{"formula": "TiSn3S8", "sg": "P2/m, monoclinic", "case": "isolated sheet, 1-layer slab", "xc": "DFT (LDA)", "electron affinity (EA) [eV]": 6.20}
{"formula": "Zr2S3Se", "case": "isolated sheet", "xc": "optPBE-vdW", "electron affinity (EA) [eV]": 5.38}
{"formula": "molybdenum(IV) telluride (MoTe2)", "sg": "P-6m2, hexagonal", "case": "isolated sheet, 1-layer slab", "xc": "hybrid DFT (HSE06)", "electron affinity (EA) [eV]": 3.69, "experiment": "MoTe2 (P63/mmc): electron affinity 4.14 eV (film, 5.6 nm, UPS valence edge combined with the Tauc gap)"}
{"formula": "Bi2InS4I", "sg": "C2/m, monoclinic", "case": "(010)-oriented surface, film thickness 3.9 Å", "xc": "hybrid DFT (HSE06)", "electron affinity (EA) [eV]": 3.94}
{"formula": "Pb2CdSnTe4", "sg": "P4mm", "case": "(110) surface, 12.6 Å film", "xc": "DFT (r2SCAN)", "electron affinity (EA) [eV]": 4.19}
{"formula": "MgZrN2", "sg": "I41/amd, tetragonal", "case": "(110)-oriented surface, film thickness 11.0 Å", "xc": "mTASK", "electron affinity (EA) [eV]": 1.38}
{"formula": "RbAuC2", "sg": "P4/mmm, tetragonal", "case": "(110)-oriented surface, film thickness 9.5 Å", "xc": "DFT-PBEsol", "electron affinity (EA) [eV]": 2.80}
{"formula": "barium trisulfide (BaS3)", "sg": "Aea2, orthorhombic", "case": "(100)-oriented surface, film thickness 10.3 Å", "xc": "DFT-PBEsol", "electron affinity (EA) [eV]": 3.26}
{"formula": "YHBrI", "sg": "R3m, rhombohedral", "case": "isolated sheet, 3-layer slab", "xc": "TASK", "remark": "doubtful", "electron affinity (EA) [eV]": 2.67}
{"formula": "Rb2TlBr3", "sg": "Immm, orthorhombic", "case": "(100)-oriented surface, film thickness 9.5 Å", "xc": "DFT-PBEsol", "electron affinity (EA) [eV]": 1.53}
{"formula": "Bi2AsS2", "sg": "C2/m, monoclinic", "case": "(010)-oriented surface, film thickness 8.1 Å", "xc": "DFT (r2SCAN)", "electron affinity (EA) [eV]": 5.05}
{"formula": "CsScCdBr6", "sg": "P312, trigonal", "case": "(11-20)-oriented surface, film thickness 14.0 Å", "xc": "HISS", "electron affinity (EA) [eV]": 3.38}